Calculated properties

Q: What does r2SCAN+rVV10 give for gallium(II) chloride (GaCl₂) in Pnna, #52?
A: The volume is 26.3 Å³/atom.
Measurements on it find a volume of 27.92 Å³/atom (diffraction).